Computed values

Calculations on AsTi in P-6m2, No. 187 (-2% (0001) biaxial strain) with HSE12s yield a magnetic moment of 0.5 μB/atom.
With N12, we obtain for ordered In0.5Al0.5P0.5As0.5 in R3m, No. 160 (+0.5% (0001) biaxial strain) an energy relative to the unstrained cell of 0.539 meV/atom and a mean in-plane stress, positive in tension of 0.779 GPa.
With HSE06+D3, we obtain for F3IMn2 in Cm, No. 8 (remark: not the ground state) a magnetic moment of 1.7 μB/atom.
Calculations on SbSI in C2/m with HSE06+D3(BJ) yield a calculated smallest direct gap of 2.019 eV. Experiment gives SbSI (phase not stated) a smallest direct gap of 2.03 eV (thermoabsorption).
With PBEsol, we obtain for Cd3HgSe4 in R3m (remark: without LO-TO splitting) a highest zone-center phonon of 191 cm-1.
Calculations on ordered Sn0.125Si0.875 in P-4m2, No. 115 (-1.2% (001) biaxial strain) with PET-MAD-S 1.6 (machine-learned potential) yield an energy relative to the unstrained cell of 2.674 meV/atom and a mean in-plane stress, positive in tension of -1.664 GPa.
With PET-OMAD-S (machine-learned potential), we obtain for Hf2O in P-3m1, No. 164 (remark: without LO-TO splitting) a highest zone-center phonon of 431 cm-1.
Calculations on CGe3Si2 in P3m1, No. 156 (-0.5% (10-10) biaxial strain) with r²SCAN yield a volume of 18 Å³/atom.
Calculations on AlCaIr2Ta in I-4m2, No. 119 with r2SCAN+D3(BJ) yield a density of states within about 0.2 eV of the Fermi level of 0.603 states/eV per atom, a Drude plasma energy (mean over directions) of 3.696 eV, a Drude plasma energy (in the basal plane) of 3.563 eV, a Drude plasma energy (along c) of 3.949 eV, a resistivity times mean free path, ρλ (mean over directions) of 14.19 10⁻¹⁶ Ω m² and a resistivity times mean free path, ρλ (in the basal plane) of 15.13 10⁻¹⁶ Ω m².
With DSH, we obtain for ordered Mg0.75Zn0.25O in P-6m2, No. 187 (+0.75% (0001) biaxial strain) a calculated band gap of 5.7 eV.
With PBEsol, we obtain for BaMg4O5 in C2/m, No. 12 (remark: without LO-TO splitting) a highest zone-center phonon of 641 cm-1.
With rev-vdW-DF2, we obtain for tetradymite (Bi2STe2) (sheared by +1.2% between the [11-20] and [0001] axes) a lowest optical phonon at the zone centre (negative if imaginary) of 38.23 cm⁻¹.
Calculations on CuHfSn in P4/nmm, No. 129 with SevenNet-l3i5 (machine-learned potential) (remark: doubtful: it relaxed to a cell whose proportions differ from the given one's by over 8%) yield a lowest optical phonon at the zone centre (negative if imaginary) of 44.15 cm⁻¹.
With r²SCAN, we obtain for Cu2InO4Sc in P2/m, No. 10 a shear modulus (Hill average) of 40.51 GPa, a Young's modulus (Hill average) of 110.9 GPa, a Poisson's ratio (Hill average) of 0.369, a longitudinal speed of sound in a polycrystal of 5.974 km/s and a transverse speed of sound in a polycrystal of 2.723 km/s.
Calculations on HfSTe2 in P2_1/m, No. 11 with HSE06+D3(BJ) (remark: without LO-TO splitting) yield a highest zone-center phonon of 301 cm-1.
With HSE06+D3, we obtain for AgCNO in P2_1/m, No. 11 (+1% (001) biaxial strain) a calculated smallest direct gap of 4.627 eV.
Calculations on AlSSi in R-3m, No. 166 with LDA yield a calculated band gap of 0.8 eV.
Calculations on monoclinic NiO4W (ε_biax = +2% in the (001) plane, all other strains zero) with SevenNet-0 (machine-learned potential) (remark: not the ground state; without LO-TO splitting) yield a highest zone-center phonon of 806 cm-1. As measured, unstrained NiO4W (wolframite, monoclinic P2/c) has a highest zone-centre phonon of 890 cm⁻¹ (powder, Raman spectroscopy).
With HISS, we obtain for GeIr in P6_3/mmc, No. 194 a calculated band gap of 0.0 eV. Experimentally, GeIr (phase not stated) has a band gap of 0 eV (a metal, no gap).
With r²SCAN, we obtain for baddeleyite-type NOTa a lowest optical phonon at the zone centre (negative if imaginary) of 129.7 cm⁻¹, a mean lattice thermal conductivity at 300 K of 24.41 W/(m K) and a mean lattice thermal conductivity at 300 K with a single isotope of each element of 24.43 W/(m K).
With r²SCAN, we obtain for In3Ru in P4_2/mnm, No. 136 (+1.2% (110) biaxial strain) a calculated smallest direct gap of 0.655 eV.
With LDA, we obtain for AlAs6Ga4Y in P3m1, No. 156 a calculated band gap of 0.5 eV.
With vdW-DF-C09, we obtain for GeSe in Cmcm, No. 63 (cell parameters taken from GeTe) (remark: doubtful: it relaxed to a cell whose proportions differ from the given one's by over 8%) a density of states within about 0.2 eV of the Fermi level of 0.169 states/eV per atom and a mean Fermi velocity of 4.242 10⁵ m/s.
With r2SCAN+D3(BJ), we obtain for O6SeSnSr in P312, No. 149 a volume of 14 Å³/atom.